Calculated properties

RuCoSi$_{4}$ (space group P4/mmm) (under an applied pressure of 4 GPa) was studied in LDA, where its volume equals 13.2 Å^3/atom. Within MACE-MPA-0 (machine-learned potential), La$_{2}$Br$_{3}$I$_{3}$ (space group P$\bar{6}$) is found to have a volume of 36.6 Å^3/atom. W$_{5}$S$_{6}$Se$_{4}$ (space group Cm) (-1.6% isotropic strain within the (001) plane) was studied in r2SCAN+D3(BJ), where its volume equals 18.6 Å^3/atom. Within PET-MAD-S 1.6 (machine-learned potential), GST (space group Cm) (uniaxially strained by -1.5% along [001]) is found to have a volume of 31.5 Å^3/atom. CaBi$_{2}$Pb (space group P4/mmm) (uniaxially strained by +0.5% along [100]) was studied in SevenNet-l3i5 (machine-learned potential), where its volume equals 31.3 Å^3/atom. paraelectric LiNbO3 (space group R-3c) was studied in PBE, where its volume equals 10.9 Å^3/atom. In the lab, it shows a volume of 10.29 Å³/atom (diffraction). LiIrF$_{6}$ (space group R$\bar{3}$) was studied in SevenNet-l3i5 (machine-learned potential), where its volume equals 14.0 Å^3/atom. When LiIrF6 (R-3) is measured, the volume is 12.60 Å³/atom (diffraction). Within LDA, greenockite (cadmium sulphide) is found to have a volume of 24.4 Å^3/atom. In the lab, it shows a volume of 25.12 Å³/atom (diffraction). BiP4TaO10 (space group Pc) was studied in PBE, where its volume equals 15.5 Å^3/atom. HgZnS$_{2}$ (space group P3m1) (P3m1 configuration, 25% heteroatomic pairs) was studied in Stillinger-Weber (force field), where its volume equals 22.3 Å^3/atom. BiTaSe$_{4}$ (space group C2/c) was studied in PET-MAD-S 1.6 (machine-learned potential) (remark: doubtful: it relaxed to a cell whose proportions differ from the given one's by over 8%), where its volume equals 29.3 Å^3/atom. Within rigid-ion Morse (force field), ilmenite nickel(II) titanate (-2.4% isotropic strain within the (0001) plane) is found to have a volume of 10.1 Å^3/atom. As measured, unstrained NiTiO3 (R-3) has a volume of 10.11 Å³/atom (diffraction). Within PBEsol, In3AlO6 (space group Cm) is found to have a volume of 12.1 Å^3/atom. beryllium fluoride (space group Ibam) was studied in PET-OMAD-S+D3(BJ) (machine-learned potential), where its volume equals 11.1 Å^3/atom. In the lab, BeF2 (P6222) shows a volume of 12.43 Å³/atom (diffraction). Within r2SCAN, orthorhombic nickel monosilicide (space group Pnma) (under an applied pressure of 8 GPa) is found to have a volume of 11.4 Å^3/atom. Experiment gives NiSi (Pnma) at ambient pressure a volume of 12.09 Å³/atom (diffraction). Within r2SCAN, TaW3Mo2 (space group Amm2) is found to have a volume of 16.2 Å^3/atom. Within PBEsol, PtCu$_{4}$ (space group Immm) (+2.4% isotropic strain within the (001) plane) is found to have a volume of 12.5 Å^3/atom. Within SevenNet-0+D3(BJ) (machine-learned potential), ScGaAlInO$_{6}$ (space group R3) (uniaxially strained by +1.5% along [0001]) is found to have a volume of 10.8 Å^3/atom. Hf2CSi (space group Pmmn) was studied in r2SCAN, where its volume equals 15.7 Å^3/atom. Within PBE, BaSrTi2O6 (space group Fm-3m) (+3% biaxial strain in the (001) plane) is found to have a volume of 13.2 Å^3/atom. MgAu$_{2}$SnSe$_{4}$ (space group C2/m) was studied in PBE, where its volume equals 24.3 Å^3/atom. Within PBE, MgLaYO$_{4}$ (space group I4mm) is found to have a volume of 13.0 Å^3/atom. Sc2Ge2Se5 (space group P-3m1) was studied in vdW-DF-C09, where its volume equals 23.5 Å^3/atom. MoSSe (space group P$\bar{6}$m2) was studied in GFN1-xTB (tight binding) (remark: doubtful: it relaxed to a cell whose proportions differ from the given one's by over 8%), where its volume equals 19.0 Å^3/atom.